{"compound": "CaNb3O6", "space_group": "Immm", "method": "TASK", "calculated excess of the least direct gap over the band gap in TASK [eV]": 0.03}
{"compound": "ilmenite-type potassium metaantimonate", "method": "r2SCAN", "lattice thermal conductivity along a at 300 K by the Boltzmann equation in r2SCAN [W/(m K)]": 8.13, "lattice thermal conductivity along b at 300 K by the Boltzmann equation in r2SCAN [W/(m K)]": 8.13, "lattice thermal conductivity along c at 300 K by the Boltzmann equation in r2SCAN [W/(m K)]": 2.73, "free path beyond which half of the heat is carried at 300 K by the Boltzmann equation in r2SCAN [nm]": 36.4, "mean lattice thermal conductivity with one isotope of each element at 300 K by the Boltzmann equation in r2SCAN [W/(m K)]": 6.36, "share of the heat-carrying phonons' scattering that is by four-phonon collisions in r2SCAN at 300 K [%]": 5.7}
{"compound": "Sr4ZrN4", "space_group": "P-1, no. 2", "method": "r2SCAN", "lattice thermal conductivity in its best direction at 300 K by the Boltzmann equation in r2SCAN [W/(m K)]": 3.30}
{"compound": "barium metatantalate", "space_group": "P-31m, no. 162", "method": "r2SCAN", "lattice thermal conductivity along a at 300 K by the Boltzmann equation in r2SCAN [W/(m K)]": 3.91, "lattice thermal conductivity along b at 300 K by the Boltzmann equation in r2SCAN [W/(m K)]": 3.91, "lattice thermal conductivity along c at 300 K by the Boltzmann equation in r2SCAN [W/(m K)]": 1.84, "free path beyond which half of the heat is carried at 300 K by the Boltzmann equation in r2SCAN [nm]": 12.8, "mean lattice thermal conductivity with one isotope of each element at 300 K by the Boltzmann equation in r2SCAN [W/(m K)]": 3.22, "share of the heat-carrying phonons' scattering that is by four-phonon collisions at 300 K by the Boltzmann equation in r2SCAN [%]": 15.7}
{"compound": "Sc4SiTe3", "space_group": "P2/c, no. 13", "method": "r²SCAN+rVV10, harmonic", "root-mean-square displacement of Te along one axis at 298 K by r2SCAN with dispersion forces [Å]": 0.0876}
{"compound": "DyMgAl", "space_group": "P-62m", "system": "(11-21) surface", "method": "r2SCAN", "surface energy [J/m²]": 1.2}
{"compound": "ordered Sc3.5In1.5N", "space_group": "I4/mmm, no. 139", "system": "temperature: 300, grain: 20", "method": "Boltzmann equation in r²SCAN", "remark": "without scattering by electrons; metallic, and in good metals electrons carry most of the heat; the lattice part leaves out scattering by electrons, so may be too high", "mean lattice thermal conductivity at 300 K by the Boltzmann equation in r2SCAN [W/(m K)]": 8.55, "lattice thermal conductivity in its worst direction at 300 K by the Boltzmann equation in r2SCAN [W/(m K)]": 2.94, "ratio of the best direction's lattice thermal conductivity to the worst's at 300 K by the Boltzmann equation in r2SCAN": 3.86, "mean lattice thermal conductivity in r2SCAN at 300 K in grains of 20 nm [W/(m K)]": 2.96}
{"compound": "CuAuS", "space_group": "Cmcm, no. 63", "system": "temperature: 100", "method": "r2SCAN", "lattice thermal conductivity in its best direction at 100 K by the Boltzmann equation in r2SCAN [W/(m K)]": 14.17, "mean lattice thermal conductivity with one isotope of each element at 100 K by the Boltzmann equation in r2SCAN [W/(m K)]": 10.40, "share of the heat-carrying phonons' scattering that is by four-phonon collisions at 100 K by the Boltzmann equation in r2SCAN [%]": 8.3, "free path beyond which half of the heat is carried at 100 K by the Boltzmann equation in r2SCAN [nm]": 82.6, "lattice thermal conductivity along a at 100 K by the Boltzmann equation in r2SCAN [W/(m K)]": 14.17, "lattice thermal conductivity along b at 100 K by the Boltzmann equation in r2SCAN [W/(m K)]": 5.75}
{"compound": "Sc4SbS3", "space_group": "P6_3/mmc, no. 194", "method": "r²SCAN+rVV10", "density [g/cm³]": 4.31, "energy above competing phases [meV/atom]": 31, "cohesive energy [eV/atom]": 5.49, "states at Fermi level [per eV per atom]": 0.52}
{"compound": "ZrGeSi", "space_group": "Cmcm, no. 63", "method": "r2SCAN", "bulk modulus [GPa]": 124}
{"compound": "La2Ni3Ga", "space_group": "P6_3/mmc, no. 194", "method": "r2SCAN", "volume [Å³ per atom]": 20}
{"compound": "AgIn2SbTe2", "space_group": "I-4m2, no. 119", "method": "r2SCAN", "density [g/cm³]": 5.73, "energy above competing phases [meV/atom]": 9, "cohesive energy [eV/atom]": 2.78}
{"compound": "Sb(TeO3)Cl", "space_group": "Pnma, no. 62", "method": "r²SCAN+rVV10", "volume [Å³ per atom]": 18}
{"compound": "Tb7RhI12", "space_group": "R-3", "method": "HSE06", "density [g/cm³]": 5.82, "energy above competing phases [meV/atom]": -3}
{"compound": "Zn3TeSe2", "space_group": "Cc", "method": "r²SCAN+rVV10", "lattice thermal conductivity in its best direction at 300 K by the Boltzmann equation in r2SCAN [W/(m K)]": 11.87}
{"compound": "stibnite (Sb2S3)", "space_group": "Pnma", "method": "r²SCAN+rVV10", "volume [Å³ per atom]": 26, "experiment": "volume 24.22 Å³/atom (128 K, diffraction)"}